Calculated properties

r²SCAN predicts that layered perovskite Sr2MoO4 (space group I4/mmm, #139) has a formation energy of -2.76 eV/atom. r²SCAN predicts that cubic AlSb (aluminum antimonide) (space group F-43m, #216) (carriers: holes, per-atom: 0.05) has a superconducting temperature with 0.05 holes per atom in r2SCAN of 0.0 K, a superconducting temperature by anisotropic theory with 0.05 holes per atom in r2SCAN of 0.0 K, an electron-phonon coupling λ with 0.05 holes per atom in r2SCAN of 0.25 and a logarithmic mean energy of the phonons that couple with 0.05 holes per atom in r2SCAN of 16.3 meV. r²SCAN predicts that cubic ScNi4In (space group F-43m, #216) has a theoretical band gap of 0.00 eV. r2SCAN+rVV10 predicts that tetragonal GaSn2Si2 (space group I-4, #82) has a volume of 26.1 Å³/atom. PBE0 gives tetragonal Cs2ErAlO4 (space group I-4, #82) (remark: 4f levels left out) a theoretical least direct gap of 5.75 eV. r2SCAN+rVV10 gives the (01-11) surface of Sb2As (space group P-3m1) a work function of 4.26 eV. the Bethe-Salpeter equation (on r2SCAN's bands) gives monoclinic Rb12Th6Se19 (space group Cm, #8) a binding energy of the lowest singlet exciton by the Bethe-Salpeter equation of 1.111 eV, a separation of the lowest singlet from the first that isn't dark of 0.000 meV and a height of the lowest singlet exciton above the lowest triplet of 406.0 meV. Boltzmann equation in the hybrid HSE06 predicts that tetragonal MoO(SO4) (space group P4/n, #85) (temperature: 300) has a mean width of the phonons, as a share of their frequency, in HSE06 at 300 K of 1.3 % and a share of the lattice thermal conductivity that is tunnelling between modes at 300 K by the Boltzmann equation in HSE06 of 2.63 %. Experimentally, Nb5Si3 (I4/mcm) has a volume of 16.03 Å³/atom (diffraction). r²SCAN gives Nb5Si3 (space group I4/mcm) a volume of 16.0 Å³/atom. Boltzmann equation in PET-MAD, on a structure that the potential relaxed and DFT didn't predicts that rhombohedral Li6PTe4I3 (space group R3, #146) (temperature: 300) has a mean lattice thermal conductivity at 300 K by the Boltzmann equation in a learned potential of 1.22 W/(m K), a lattice thermal conductivity in its best direction at 300 K by the Boltzmann equation in a learned potential of 1.32 W/(m K), a lattice thermal conductivity in its worst direction at 300 K by the Boltzmann equation in a learned potential of 1.17 W/(m K), a ratio of the best direction's lattice thermal conductivity to the worst's at 300 K by the Boltzmann equation in a learned potential of 1.13, a mean lattice thermal conductivity with one isotope of each element at 300 K by the Boltzmann equation in a learned potential of 1.23 W/(m K) and a mean width of the phonons, as a share of their frequency, at 300 K by the Boltzmann equation in a learned potential of 2.89 %. r²SCAN gives the (211) surface plane of cubic Mg2GeO4 (magnesium orthogermanate) (space group Fd-3m, #227) a surface energy of 1.90 J/m2. r²SCAN gives ScTa3O6 (space group P63/mcm) a theoretical band gap of 1.19 eV.